CuAl2O4 (space group Fd-3m)
functional: RPBE
atomic volume: 10.0 A^3/atom
observed: volume = 9.33 Å³/atom (diffraction)

Pb2Nb2O3(SeO3)4 (space group C2/c)
functional: PBE+D3
formation energy per atom: -1.48 eV atom⁻¹

calcia
functional: DFT (LDA)
lattice constant a: 4.708 angstrom
observed: a = 4.81 Å (powder, X-ray diffraction)

triclinic copper(II) tungstate
functional: r2SCAN+U
lattice constant a: 4.719 angstrom
b-axis lattice constant: 4.881 angstrom
cell length c: 5.863 angstrom
unit-cell parameter α: 88.02 deg
angle β between lattice vectors a and c: 82.64 deg
γ: 87.22 deg
observed: a = 4.71, b = 5.845, c = 4.888 Å (on the paper's own axes)

CdCl2-type cobalt dichloride (space group R3̄m)
functional: HSE06+D3
remark: D3 may have made this false
atomic volume: 20.5 A^3/atom
observed: volume = 21.09 Å³/atom (diffraction)

chalcopyrite manganese germanium phosphide
functional: RPBE
lattice constant a: 5.616 angstrom
cell length c: 10.723 angstrom

NaSc(SeO3)2 (space group Pnma)
functional: AM05
lattice constant a: 12.889 angstrom
b-axis lattice constant: 5.522 angstrom
cell length c: 8.247 angstrom
observed: a = 12.807, b = 5.465, c = 8.141 Å (298 K, diffraction, on the paper's own axes)

YCo₃B₂ (space group P6/mmm)
functional: revPBE+D3
atomic volume: 10.5 A^3/atom
observed: volume = 11.18 Å³/atom (diffraction)

zircon terbium orthovanadate
functional: revTPSS
atomic volume: 13.5 A^3/atom
observed: volume = 13.58 Å³/atom (diffraction)

Li2MoO4 (space group R-3)
functional: BLYP
high-frequency relative permittivity: 2.79

Ba₄Ru₃O₁₀ (space group Cmce)
functional: DFT (PBEsol)
atomic volume: 14.3 A^3/atom

K2AgVS4 (space group Fddd)
functional: revPBE
atomic volume: 29.7 A^3/atom
observed: volume = 26.18 Å³/atom (diffraction)

trirutile cobalt(II) antimonate
functional: RPBE
P-wave velocity: 6.49 km/s
transverse speed of sound: 3.61 km/s
Debye temperature T_D: 513 K

cubic Laves phase HfZn₂
functional: DFT (r2SCAN)
P-wave velocity: 4.62 km/s

LuAg2 (space group I4/mmm)
functional: vdW-DF-cx
lattice constant a: 3.606 angstrom
cell length c: 9.037 angstrom
observed: a = 3.628, c = 9.113 Å (MoSi2 type)

skutterudite CeFe₄P₁₂
functional: AM05
formation energy per atom: -0.79 eV atom⁻¹

LaNi (space group Cmcm)
functional: DFT (PBEsol)
formation energy per atom: -0.29 eV atom⁻¹
observed: formation enthalpy = -49.6 kJ/mol, or -0.257 eV/atom (298 K, high temperature calorimetry)

D03 triiron silicide
functional: BEEF-vdW
elastic stiffness coefficient c33: 254 GPa
elastic stiffness coefficient c44: 143 GPa
elastic stiffness coefficient c66: 143 GPa
observed: C44 = 135 GPa (single crystal, 293 K, ultrasonic)

Tl₂TeI₆ (space group P2₁/c)
functional: r2SCAN0
formation energy per atom: -0.46 eV atom⁻¹

cubic niobium(IV) carbide
functional: optB88-vdW
compression modulus: 300 GPa
observed: bulk modulus = 320 GPa (298 K, isothermal)

tetragonal CsAuBr3 perovskite (space group I4/mmm)
functional: DFT (r2SCAN)
energy of cohesion: 2.66 eV atom⁻¹

kosmochlor (NaCrSi₂O₆)
functional: r2SCAN0
elastic stiffness coefficient c33: 324 GPa
elastic stiffness coefficient c44: 80.8 GPa
elastic stiffness coefficient c66: 110 GPa

perovskite europium manganite
functional: PBE+U
compression modulus: 143 GPa
observed: bulk modulus = 170 GPa (orthorhombic perovskite, 300 K, synchrotron powder XRD in diamond anvil cell)

ferruccite (sodium fluoborate) (space group Cmcm)
functional: BEEF-vdW
formation energy per atom: -3.04 eV atom⁻¹
observed: formation enthalpy = -1774 kJ/mol (single crystal, 298 K)

cubic disodium tungstate
functional: r2SCANh
high-frequency relative permittivity: 2.68

D022 VNi₃
functional: DFT (r2SCAN)
atomic volume: 10.8 A^3/atom
observed: volume = 11.31 Å³/atom (diffraction)

alpha-stannous oxide, on the r2SCAN structure
functional: AFQMC
energy of cohesion: 4.51 eV atom⁻¹
observed: cohesive energy = 837.1 kJ/mol, or 4.338 eV per atom (enthalpy of atomisation at 298.15 K)

rock-salt EuS (space group Fm-3m)
functional: BLYP
remark: without LO-TO splitting
ω_max(Γ): 170 1/cm
observed: zone-centre TO phonon = 178.4 cm⁻¹ (cubic, IR measurement)

fluorite-type strontium dichloride
functional: B3LYP
zone-center TO phonon frequency: 124 1/cm
observed: zone-centre TO phonon = 141 cm⁻¹ (fluorite, F1u mode, infrared)

rock-salt BaSe (space group Fm-3m)
functional: BLYP
lattice constant a: 6.775 angstrom
observed: a = 6.6 Å

Tl (space group P63/mmc)
functional: PBE0
atomic volume: 30.0 A^3/atom
observed: volume = 28.57 Å³/atom (297 K, diffraction)

wolframite-type magnesium tungsten oxide (space group P2/c), on the r2SCAN structure
functional: G0W0 from PBE
calculated energy gap: 5.22 eV
observed: band gap = 4.06 eV (wolframite, monoclinic)